cesium cadmium triiodide (space group Pm-3m, #221) by DFT (r2SCAN) -> theoretical band-gap energy 0.15 eV
TiAg₂BaSe₄ (space group I222, #23) by DFT (LDA) (remark: doubtful: so small a gap may close between the k-points) -> theoretical band-gap energy 0.03 eV
(010) AlGa₂As₃ surface (space group Imm2, #44), 18.1 Å film by HSE06@PBE -> theoretical band-gap energy 1.52 eV
InNbO4 (space group P2/c), (001) surface, 5.2 Å film by HSE06@PBE -> theoretical band-gap energy 4.41 eV
(11-20) GeSi₃ surface (space group P3m1, #156), 7.7 Å film, hydrogen-capped by DFT (PBEsol) -> theoretical band-gap energy 1.57 eV
AlScN₂ (space group P-4m2, #115) by GW (G0W0@PBE) -> theoretical band-gap energy 3.07 eV
Sn₂AsBr (space group Pmn2₁, #31) by hybrid DFT (HSE06) -> theoretical band-gap energy 0.69 eV
Bi₄S₃Te₃ (space group C2/m, #12), atomically thin sheet, 2 layers by PBE+D3(BJ) (remark: doubtful: the gap is so narrow that the bands may be crossed or inverted) -> theoretical band-gap energy 0.11 eV [experimental value: bulk Bi2Te1.5S1.5 (alloy, R-3m): band gap 0.2 eV (ARPES at 10-80 K)]
CuPt-ordered Ga2PAs (space group R3m), (11-20) surface, 7.8 Å film by GLLB-SC -> theoretical band-gap energy 2.01 eV [experimental value: bulk GaP0.5As0.5 (alloy, F-43m): band gap 2.05 eV]
In₂SSe, atomically thin sheet by PBE+D3(BJ) -> theoretical band-gap energy 1.51 eV
Pb2STe (space group R-3m), (11-20) surface, 8.7 Å film by DFT (r2SCAN) -> theoretical band-gap energy 1.36 eV
(100) Nb₃TaO₈ surface (space group Cmmm, #65), 3.5 Å film by DFT (PBEsol) -> theoretical band-gap energy 0.00 eV
2H-WSSe (space group P63mc), sheet, 2 layers by LDA (VWN) -> theoretical band-gap energy 0.99 eV [experimental value: WSSe (P3m1): optical gap 1.89 eV (film, 1 layer, 4 K, reflectance contrast and photoluminescence)]
(11-20) Al₂GaN₃ surface (space group P3m1, #156), 7.8 Å film by PBE+D3 -> theoretical band-gap energy 2.08 eV [experimental value: Al2GaN3 (alloy, P63mc): band gap 4.87 eV (film, optical transmittance and reflectance)]
NbScSrBaO₆ (space group P4/nmm, #129) by revPBE -> theoretical band-gap energy 0.69 eV
body-centered cubic tin by PBE+D3 -> theoretical band-gap energy 0.00 eV [experimental value: Sn (α, Fd-3m): band gap 0.0 eV (0 K)]